Calculations on Ga substituting for Cu in stannite Cu2CdSiTe4 in I-42m, No. 121 (1 in every 8 substituted) with r²SCAN yield a lattice constant a of 6.193 Å, a lattice constant c of 12.05 Å, a mean distance from the doped site to its 4 nearest neighbours of 2.856 Å and a change in volume per atom of 3.120 %.

With PBEsol, we obtain for triclinic Y3Pt8Cu in P1, No. 1 a lattice constant a of 5.318 Å, a lattice constant b of 5.318 Å and a lattice constant c of 9.218 Å.

With r²SCAN, we obtain for As substituting for Sb (next to 3 Hf and 2 Mo) in monoclinic HfMoSb4 in Cm, No. 8 (1 in every 32 substituted) a lattice constant a of 10.28 Å, a lattice constant b of 3.661 Å, a lattice constant c of 8.422 Å, a mean distance from the doped site to its 5 nearest neighbours of 2.838 Å and a change in volume per atom of -0.647 %.

Calculations on SnGe2Si4 in P1 with r²SCAN yield a lattice constant a of 3.980 Å, a lattice constant b of 6.925 Å and a lattice constant c of 12.04 Å.

With r²SCAN, we obtain for N substituting for S (site 1 of 2) in tetragonal Y4CS3 in I4/mmm, No. 139 (1 in every 12 substituted) a lattice constant a of 5.399 Å, a lattice constant c of 10.85 Å, a mean distance from the doped site to its 6 nearest neighbours of 2.615 Å and a change in volume per atom of -2.062 %.

Calculations on tetragonal Ti5MoCu2 in I4/mmm, No. 139 with r²SCAN yield a lattice constant a of 4.460 Å and a lattice constant c of 12.29 Å.

Calculations on Co substituting for Cu in orthorhombic Rh2PtCuAl8 in C222, No. 21 (1 in every 4 substituted) with r²SCAN (remark: doubtful: the cells may differ in a second way, such as a distortion that only some of them made, so their differences needn't come from the stated change) yield a lattice constant a of 5.395 Å, a lattice constant b of 8.480 Å, a lattice constant c of 8.451 Å, a mean distance from the doped site to its 10 nearest neighbours of 2.531 Å and a change in volume per atom of 3.989 %.

Calculations on Ti substituting for Hf in HfNbZn2 in P4/mmm (1 in 8) with r²SCAN yield a lattice constant a of 4.124 Å, a lattice constant c of 3.900 Å, a mean distance from the doped site to its 12 nearest neighbours of 2.827 Å and a change in volume per atom of -0.930 %.

With r²SCAN, we obtain for monoclinic Sn2Si3Ge5 in Cm, No. 8 a lattice constant a of 13.52 Å, a lattice constant b of 4.072 Å and a lattice constant c of 9.981 Å.

Calculations on tetragonal Nb5WSn2 in P-4m2, No. 115 with r²SCAN yield a lattice constant a of 5.245 Å, a lattice constant c of 5.303 Å, a density of 10.08 g/cm³, a mean distance to the nearest neighbour of 2.691 Å and a mean distance from W to its 14 nearest neighbours of 3.050 Å.

Calculations on hexagonal TaNbN2 in P-62m, No. 189 with r²SCAN yield a lattice constant a of 5.100 Å and a lattice constant c of 5.762 Å.

With PBEsol, we obtain for a (110)-oriented film of SrCaSn (ca. 11 Å thick) a lattice constant a of 5.447 Å, a lattice constant b of 7.704 Å, a mean distance to the nearest neighbour of 3.242 Å and a height between the outermost atoms of 8.394 Å.

Calculations on a (100) film of Ba3Sr2Pt (about 9 Å thick (on the ordered crystal's own axes)) with PBEsol yield a lattice constant a of 6.156 Å, a lattice constant b of 21.87 Å, a mean distance to the nearest neighbour of 3.349 Å and a height between the outermost atoms of 6.800 Å.

Calculations on Heusler Co2FeSi with r²SCAN yield a lattice constant a of 5.599 Å. In the lab, Co2FeSi (Fm-3m) shows a = 5.636 Å.

With r²SCAN, we obtain for Sb substituting for Te in monoclinic CuAlSeTe in Cc, No. 9 (1 in every 8 substituted) a lattice constant a of 8.201 Å, a lattice constant b of 8.242 Å, a lattice constant c of 7.020 Å, a mean distance from the doped site to its 4 nearest neighbours of 2.568 Å and a change in volume per atom of 0.086 %.

With HSE06, we obtain for monoclinic Li3Tl2Br5 in C2/m, No. 12 a lattice constant a of 14.74 Å, a lattice constant b of 4.247 Å, a lattice constant c of 10.20 Å, a density of 4.833 g/cm³, a mean distance to the nearest neighbour of 2.713 Å and a β of the conventional cell of 116.9 °.

With PBEsol, we obtain for Ti substituting for Mn in triclinic Mn2Pd6Sn in P-1, No. 2 (1 in every 8 substituted) a lattice constant a of 4.674 Å, a lattice constant b of 4.855 Å, a lattice constant c of 6.279 Å, a mean distance from the doped site to its 12 nearest neighbours of 2.749 Å and a change in volume per atom of 0.163 %.

With r²SCAN, we obtain for Hf substituting for In in indium monoarsenide (InAs) (1 in every 27 substituted) a lattice constant a of 6.120 Å, a mean distance from the doped site to its 4 nearest neighbours of 2.600 Å and a change in volume per atom of 0.610 %.

Calculations on hexagonal TiGa6 in P6_3/mmc, No. 194 with r²SCAN yield a lattice constant a of 5.541 Å and a lattice constant c of 8.921 Å.

Calculations on S substituting for N (next to 2 Al and 2 Ga) in orthorhombic YGa2AlN4 in Pmm2, No. 25 (6.25% S-doped) with r²SCAN yield a lattice constant a of 3.337 Å, a lattice constant b of 6.846 Å, a lattice constant c of 4.587 Å, a mean distance from the doped site to its 4 nearest neighbours of 2.338 Å and a change in volume per atom of 4.529 %.

Calculations on Zn substituting for Cu (next to 4 Al and 10 Cu) in trigonal Ru2Cu7Al3 in P3m1, No. 156 (3.57% Zn-doped) with r²SCAN yield a lattice constant a of 4.107 Å, a lattice constant c of 10.28 Å, a mean distance from the doped site to its 14 nearest neighbours of 2.713 Å and a change in volume per atom of 0.399 %.

Calculations on rhombohedral Hf2Zr2WC5 in R3m, No. 160 with r²SCAN yield a lattice constant a of 3.254 Å and a lattice constant c of 39.91 Å.

With r²SCAN, we obtain for Ge substituting for As in hexagonal Ti4AuAsN2 in P-6m2, No. 187 (1 in every 4 substituted) a lattice constant a of 3.085 Å, a lattice constant c of 12.69 Å, a mean distance from the doped site to its 6 nearest neighbours of 2.616 Å and a change in volume per atom of -0.140 %.

Calculations on Ta substituting for Zr (site 1 of 2) in monoclinic Ba2Zr3O8 in C2/m, No. 12 (1 in every 6 substituted) with r²SCAN yield a lattice constant a of 12.56 Å, a lattice constant b of 6.654 Å, a lattice constant c of 5.449 Å, a mean distance from the doped site to its 6 nearest neighbours of 2.020 Å and a change in volume per atom of -1.270 %.

With r²SCAN, we obtain for tetragonal Hg3Zn4S7 in I-4m2, No. 119 a lattice constant a of 3.938 Å and a lattice constant c of 39.93 Å.

With r²SCAN, we obtain for Pt substituting for Rh (site 2 of 5) in CrFeRh14 in P4/mmm (1 in 28) (remark: doubtful) a lattice constant a of 5.367 Å, a lattice constant c of 7.590 Å, a mean distance from the doped site to its 12 nearest neighbours of 2.710 Å and a change in volume per atom of 0.326 %.

Calculations on Te on a lattice site (site 2 of 2) in tetragonal germanium (Ge) in P4_32_12, No. 96 (2.08% Te-doped) with r²SCAN yield a lattice constant a of 5.978 Å, a lattice constant c of 7.165 Å, a mean distance from the doped site to its 4 nearest neighbours of 2.871 Å and a change in volume per atom of 1.927 %.

With r²SCAN, we obtain for rhombohedral LiRuO3 in R-3c, No. 167 a lattice constant a of 5.063 Å and a lattice constant c of 12.99 Å.

With r²SCAN, we obtain for tetragonal LaNiRhSn2 in P4/nmm, No. 129 a lattice constant a of 4.451 Å, a lattice constant c of 10.53 Å, a density of 8.560 g/cm³, a mean distance to the nearest neighbour of 2.731 Å and a shortest distance between two atoms of 2.527 Å.

With r²SCAN, we obtain for Cd substituting for Zn in tetragonal La2FeZnC in P4/mmm, No. 123 (1 in every 6 substituted) (remark: doubtful: the cells may be in different spin or electronic states, so their differences needn't come from the stated change) a lattice constant a of 5.396 Å, a lattice constant c of 3.702 Å, a mean distance from the doped site to its 8 nearest neighbours of 3.327 Å and a change in volume per atom of 3.138 %.

With r²SCAN, we obtain for Cl substituting for Te in kesterite-type Cu2ZnGeTe4 (1 in every 16 substituted) a lattice constant a of 5.985 Å, a lattice constant c of 12.08 Å, a mean distance from the doped site to its 4 nearest neighbours of 2.626 Å and a change in volume per atom of -0.599 %.

With PBEsol, we obtain for Ti substituting for Al in NiAl2O4 in Fd-3m (1 in 8) a lattice constant a of 8.114 Å, a mean distance from the doped site to its 6 nearest neighbours of 1.973 Å and a change in volume per atom of 1.662 %.